Simulation summary

With revTPSS, we obtain for orthorhombic Br3 Cs1 Cu2 [Cmcm, No. 63] (on the lattice of CsCu2Cl3) an electron effective mass of 0.34 m_e.
With PBEsol, we obtain for tetragonal I2 Na1 Tl1 [P4/mmm, No. 123] a volume of 33.6 Å³/atom.
With PBE, we obtain for a two-dimensional structure of Pt1 S4 Sn1 (+1% biaxial strain in its plane) an energy relative to the unstrained cell of 2.016 meV/atom and a mean in-plane stress, positive in tension of 0.946 N/m.
Calculations on tetragonal H1 Li1 O1 [P4/nmm, No. 129] with r²SCAN+D4 yield a hole mass (harmonic mean over directions) of 1.877 m_e.
Calculations on orthorhombic Ru1 Si1 Ta1 [Ima2, No. 46] (+2% biaxial strain in the (001) plane) with PBEsol yield a density of states within about 0.4 eV of the Fermi level of 0.689 states/eV per atom, an energy relative to the unstrained cell of 13.07 meV/atom and a mean in-plane stress, positive in tension of 7.216 GPa.
Calculations on tetragonal Ge1 Hf1 O4 [I41/a, No. 88] with PET-MAD-S 1.6 (machine-learned potential) yield a volume of 10.3 Å³/atom. As measured, it has a volume of 10.34 Å³/atom (diffraction).
With LDA, we obtain for cubic NaTaO3 [Pm-3m, No. 221] (remark: doubtful) an electron effective mass of 0.38 m_e.
With LAK, we obtain for tetragonal Ba2 O6 Sn1 Ti1 [P4/mmm, No. 123] (+3% uniaxial strain along [110]) a computed band gap of 2.23 eV.